DFT results

## C4H6N4O3S2 (space group P-1), at 2 GPa
HSE06+D3(BJ) results
remark: doubtful: the cell isn't fully relaxed
V/N: 9.6 A^3/atom
experiment: C4H6N4O3S2 (P-1) at ambient pressure: volume 10.81 Å³/atom (100 K, diffraction)

## RuRhCo2Al4 (space group I4/mmm), +0.75% biaxial strain in the (001) plane
HSE06 results
V/N: 12.3 A^3/atom

## Gd2Pd6In (space group P-3m1), -0.75% uniaxial strain along [0001]
PBEsol results
V/N: 18.5 A^3/atom

## KAs4N3O6 (space group P6/mmm)
r2SCAN+D3(BJ) results
V/N: 15.7 A^3/atom

## VCrB2 (space group Cm)
PBEsol results
V/N: 8.5 A^3/atom

## HoBi2O4Cl (space group P4/mmm)
PBEsol results
V/N: 16.3 A^3/atom
experiment: volume 16.46 Å³/atom (diffraction)

## Nb4Ag3 (space group P6/mmm)
r2SCAN results
V/N: 17.7 A^3/atom

## Heusler MnCo2Si (space group Fm-3m), +1% biaxial strain in the (111) plane
PET-OMat-S (machine-learned potential) results
V/N: 11.3 A^3/atom
experiment: unstrained MnCo2Si (Fm-3m): volume 11.09 Å³/atom (diffraction)

## Mg2GeSn3O6 (space group Cm)
HSE06 results
V/N: 17.4 A^3/atom

## barium ruthenate (space group P6_3mc)
PET-MAD-S 1.6 (machine-learned potential) results
V/N: 14.7 A^3/atom
experiment: BaRuO3 (R-3m): volume 13.78 Å³/atom (diffraction)

## HfSn4Se10 (space group P-3m1), +0.75% biaxial strain in the (0001) plane
rev-vdW-DF2 results
V/N: 26.3 A^3/atom

## Zr3Ni4 (space group I4/mmm)
PBEsol results
V/N: 15.1 A^3/atom